Calculated properties

Formula; Space group; Case; Method; Remark; Result; experimental value
trigonal tellurium; -; -; PBE+D3(BJ); -; "shear modulus (VRH average) 23.78 GPa; aggregate Young's modulus Y (VRH) 58.55 GPa; single-crystal elastic constant C11 54.56 GPa; single-crystal elastic constant C12 12.14 GPa; single-crystal elastic constant C13 33.28 GPa; single-crystal elastic constant C33 86.73 GPa"; shear modulus = 16 GPa (trigonal), Young's modulus = 41.2 GPa (A8), C11 = 33 GPa, C12 = 9 GPa (single crystal, 293 K, ultrasonic), C13 = 26 GPa, C33 = 72.2 GPa (trigonal, adiabatic)
hexagonal GaAs (gallium arsenide); P63/mmc; -; GFN1-xTB (tight binding); -; "shear modulus (VRH average) 16.64 GPa; aggregate Young's modulus Y (VRH) 46.00 GPa; energy difference ΔE with respect to the zincblende phase 257.3 meV per atom"; GaAs (F-43m): shear modulus = 46.6 GPa, Young's modulus = 124 GPa
rhombohedral IrNiSi4; R-3m; -; MACE-MPA-0 (machine-learned potential); -; "shear modulus (VRH average) 37.42 GPa; aggregate Young's modulus Y (VRH) 104.5 GPa; single-crystal elastic constant C11 199.8 GPa; single-crystal elastic constant C12 139.8 GPa; single-crystal elastic constant C13 148.6 GPa; single-crystal elastic constant C33 269.2 GPa"; -
monoclinic Mg2Zn5O7; Cm; -; rigid-ion Morse (force field); -; "shear modulus (VRH average) 35.55 GPa; aggregate Young's modulus Y (VRH) 98.44 GPa"; -
trigonal SrBa2F6; P-3m1; -; r2SCAN; -; "shear modulus (VRH average) 27.24 GPa; aggregate Young's modulus Y (VRH) 71.62 GPa; single-crystal elastic constant C11 98.50 GPa; single-crystal elastic constant C12 47.27 GPa; single-crystal elastic constant C13 46.04 GPa"; -
BaHgAsF; P4/nmm; -; SevenNet-l3i5+D3(BJ) (machine-learned potential); -; "shear modulus (VRH average) 19.05 GPa; aggregate Young's modulus Y (VRH) 50.71 GPa; single-crystal elastic constant C11 96.95 GPa; single-crystal elastic constant C12 42.77 GPa; single-crystal elastic constant C13 36.55 GPa; single-crystal elastic constant C33 51.69 GPa"; -
rhombohedral Ge3Si7; R3m; -; PET-OMat-S (machine-learned potential); -; "shear modulus (VRH average) 56.68 GPa; aggregate Young's modulus Y (VRH) 136.7 GPa; single-crystal elastic constant C11 160.5 GPa; single-crystal elastic constant C12 40.60 GPa; single-crystal elastic constant C13 31.10 GPa; single-crystal elastic constant C33 169.5 GPa"; -
monoclinic RuCoNi2; C2/m; -; SevenNet-l3i5 (machine-learned potential); -; "shear modulus (VRH average) 93.47 GPa; aggregate Young's modulus Y (VRH) 249.5 GPa; Poisson's ratio (Voigt–Reuss–Hill average) 0.335; longitudinal sound velocity vl (polycrystalline) 6.159 km s⁻¹; vt (polycrystal) 3.070 km s⁻¹; ΘD (elastic) 452.9 K"; -
Ruddlesden-Popper Ba2ZrO4; -; -; rigid-ion Morse (force field); -; "shear modulus (VRH average) 54.81 GPa; aggregate Young's modulus Y (VRH) 141.2 GPa; single-crystal elastic constant C11 263.5 GPa; single-crystal elastic constant C12 53.23 GPa; single-crystal elastic constant C13 46.27 GPa; single-crystal elastic constant C33 193.6 GPa"; -
trigonal In7AlP3Sb5; P3m1; -; PET-OMat-S (machine-learned potential); -; "shear modulus (VRH average) 19.33 GPa; aggregate Young's modulus Y (VRH) 50.38 GPa; single-crystal elastic constant C11 67.64 GPa; single-crystal elastic constant C12 31.47 GPa; single-crystal elastic constant C13 24.85 GPa; single-crystal elastic constant C33 87.20 GPa"; -
tetragonal Ba2ScTaO6; P4/mmm; -; LDA; -; "shear modulus (VRH average) 107.7 GPa; aggregate Young's modulus Y (VRH) 267.3 GPa; single-crystal elastic constant C11 359.7 GPa; single-crystal elastic constant C12 95.32 GPa; single-crystal elastic constant C13 88.43 GPa"; -
wurtzite InN; P63mc; -; PBEsol; -; "shear modulus (VRH average) 53.78 GPa; aggregate Young's modulus Y (VRH) 142.5 GPa; single-crystal elastic constant C11 214.6 GPa; single-crystal elastic constant C12 107.3 GPa; single-crystal elastic constant C13 88.98 GPa; single-crystal elastic constant C33 222.3 GPa"; "C12 = 104 GPa (298 K); InN (P63mc): C11 = 225 GPa (film, grazing-incidence inelastic x-ray scattering), C13 = 108 GPa (film, grazing-incidence inelastic x-ray scattering), C33 = 265 GPa (film, grazing-incidence inelastic x-ray scattering)"
monoclinic In5Ga3; C2/m; -; SevenNet-0 (machine-learned potential); doubtful; "shear modulus (VRH average) 2.49 GPa; aggregate Young's modulus Y (VRH) 7.30 GPa; Poisson's ratio (Voigt–Reuss–Hill average) 0.464; longitudinal sound velocity vl (polycrystalline) 2.396 km s⁻¹; vt (polycrystal) 0.617 km s⁻¹; ΘD (elastic) 71.88 K"; -
orthorhombic Sc2AlN3; Immm; -; r2SCAN; -; "shear modulus (VRH average) 162.9 GPa; aggregate Young's modulus Y (VRH) 393.6 GPa; Poisson's ratio (Voigt–Reuss–Hill average) 0.208; longitudinal sound velocity vl (polycrystalline) 10.26 km s⁻¹; vt (polycrystal) 6.230 km s⁻¹"; -
orthorhombic Zn3CdS3Se; Amm2; -; Stillinger-Weber (force field); -; "shear modulus (VRH average) 36.43 GPa; aggregate Young's modulus Y (VRH) 94.96 GPa; Poisson's ratio (Voigt–Reuss–Hill average) 0.303; longitudinal sound velocity vl (polycrystalline) 5.294 km s⁻¹; vt (polycrystal) 2.813 km s⁻¹; ΘD (elastic) 335.0 K"; -
Zn8Se7Te; R3m; -; Stillinger-Weber (force field); -; "shear modulus (VRH average) 30.33 GPa; aggregate Young's modulus Y (VRH) 79.71 GPa; single-crystal elastic constant C11 129.1 GPa; single-crystal elastic constant C12 57.55 GPa; single-crystal elastic constant C13 43.95 GPa; single-crystal elastic constant C33 101.5 GPa"; -
trigonal In4Se3S; P3m1; -; PET-MAD-S 1.6+D3(BJ) (machine-learned potential); -; "shear modulus (VRH average) 15.59 GPa; aggregate Young's modulus Y (VRH) 39.92 GPa; single-crystal elastic constant C11 70.93 GPa; single-crystal elastic constant C12 25.05 GPa; single-crystal elastic constant C13 12.40 GPa; single-crystal elastic constant C33 43.00 GPa"; -
cubic PbSnO3 (lead metastannate); Pm-3m; lattice parameters set to PbTiO3 values; PBE; -; "shear modulus (VRH average) 122.9 GPa; aggregate Young's modulus Y (VRH) 320.5 GPa; single-crystal elastic constant C11 489.3 GPa; single-crystal elastic constant C12 163.0 GPa; single-crystal elastic constant C44 101.6 GPa"; -
Cd3ZnSe2Te2; P3m1; -; PBEsol; -; "shear modulus (VRH average) 13.04 GPa; aggregate Young's modulus Y (VRH) 35.85 GPa; single-crystal elastic constant C11 63.66 GPa; single-crystal elastic constant C12 39.64 GPa; single-crystal elastic constant C13 35.65 GPa; single-crystal elastic constant C33 82.14 GPa"; -
trigonal MgCdZnS3; P3m1; -; PET-OMAD-S (machine-learned potential); -; "shear modulus (VRH average) 20.98 GPa; aggregate Young's modulus Y (VRH) 56.60 GPa; single-crystal elastic constant C11 95.04 GPa; single-crystal elastic constant C12 47.56 GPa; single-crystal elastic constant C13 41.99 GPa; single-crystal elastic constant C33 109.0 GPa"; -
monoclinic InGaAlSb3; Cm; -; MACE-MPA-0 (machine-learned potential); -; "shear modulus (VRH average) 22.68 GPa; aggregate Young's modulus Y (VRH) 58.53 GPa"; -
orthorhombic Gd2TiN3; Immm; -; SevenNet-0 (machine-learned potential); -; "shear modulus (VRH average) 81.46 GPa; aggregate Young's modulus Y (VRH) 209.2 GPa; Poisson's ratio (Voigt–Reuss–Hill average) 0.284; longitudinal sound velocity vl (polycrystalline) 5.666 km s⁻¹; vt (polycrystal) 3.112 km s⁻¹; ΘD (elastic) 435.9 K"; -
rhombohedral In2TeSe; R3m; -; PBE+D3(BJ); -; "shear modulus (VRH average) 14.14 GPa; aggregate Young's modulus Y (VRH) 36.06 GPa; single-crystal elastic constant C11 57.84 GPa; single-crystal elastic constant C12 18.58 GPa; single-crystal elastic constant C13 15.02 GPa; single-crystal elastic constant C33 35.38 GPa"; -
SiSn; P63mc; -; GFN1-xTB (tight binding); -; "shear modulus (VRH average) 22.47 GPa; aggregate Young's modulus Y (VRH) 60.31 GPa; single-crystal elastic constant C11 92.54 GPa; single-crystal elastic constant C12 51.45 GPa; single-crystal elastic constant C13 40.68 GPa; single-crystal elastic constant C33 122.4 GPa"; -
trigonal Ga3AlN4; P3m1; -; MACE-MPA-0 (machine-learned potential); -; "shear modulus (VRH average) 102.4 GPa; aggregate Young's modulus Y (VRH) 253.3 GPa; single-crystal elastic constant C11 312.4 GPa; single-crystal elastic constant C12 107.8 GPa; single-crystal elastic constant C13 62.70 GPa; single-crystal elastic constant C33 353.2 GPa"; -
cubic Mn6FeNi; Pm-3; -; SevenNet-l3i5 (machine-learned potential); -; "shear modulus (VRH average) 84.71 GPa; aggregate Young's modulus Y (VRH) 224.6 GPa; single-crystal elastic constant C11 367.9 GPa; single-crystal elastic constant C12 138.6 GPa; single-crystal elastic constant C44 69.06 GPa; Poisson's ratio (Voigt–Reuss–Hill average) 0.326"; -
cubic Hg4Te3Se; P-43m; -; PET-OMat-S+D3(BJ) (machine-learned potential); -; "shear modulus (VRH average) 12.51 GPa; aggregate Young's modulus Y (VRH) 33.94 GPa; single-crystal elastic constant C11 48.83 GPa; single-crystal elastic constant C12 34.93 GPa; single-crystal elastic constant C44 18.52 GPa; Poisson's ratio (Voigt–Reuss–Hill average) 0.357"; -
orthorhombic Fe3RhCo2; Pmma; -; MACE-MPA-0 (machine-learned potential); -; "shear modulus (VRH average) 92.18 GPa; aggregate Young's modulus Y (VRH) 240.8 GPa"; -
cinnabar-type mercury telluride; -; -; r2SCAN; -; "shear modulus (VRH average) 9.71 GPa; aggregate Young's modulus Y (VRH) 23.41 GPa; single-crystal elastic constant C11 24.40 GPa; single-crystal elastic constant C12 2.77 GPa; single-crystal elastic constant C13 8.58 GPa; single-crystal elastic constant C33 35.03 GPa"; HgTe (F-43m): shear modulus = 14.7 GPa, Young's modulus = 39.4 GPa (290 K, Hill average from single-crystal stiffnesses)
ZrSi2CGe2; Cm; -; PET-OMAD-S (machine-learned potential); -; "shear modulus (VRH average) 26.26 GPa; aggregate Young's modulus Y (VRH) 72.44 GPa; Poisson's ratio (Voigt–Reuss–Hill average) 0.379; longitudinal sound velocity vl (polycrystalline) 5.330 km s⁻¹; vt (polycrystal) 2.349 km s⁻¹; ΘD (elastic) 302.8 K"; -
HfSnSiGeO8; I-4m2; -; SevenNet-0 (machine-learned potential); -; "shear modulus (VRH average) 83.27 GPa; aggregate Young's modulus Y (VRH) 218.6 GPa; single-crystal elastic constant C11 335.9 GPa; single-crystal elastic constant C12 69.80 GPa; single-crystal elastic constant C13 134.3 GPa; single-crystal elastic constant C33 434.7 GPa"; -
zincblende magnesium oxide; -; -; LDA; -; "shear modulus (VRH average) 47.47 GPa; aggregate Young's modulus Y (VRH) 127.2 GPa; single-crystal elastic constant C11 158.2 GPa; single-crystal elastic constant C12 118.7 GPa; single-crystal elastic constant C44 84.18 GPa"; "MgO (cubic, Fm-3m): Young's modulus = 320 GPa; MgO (periclase, Fm-3m): shear modulus = 130.8 GPa (single crystal, 298 K, Hill average from single-crystal moduli)"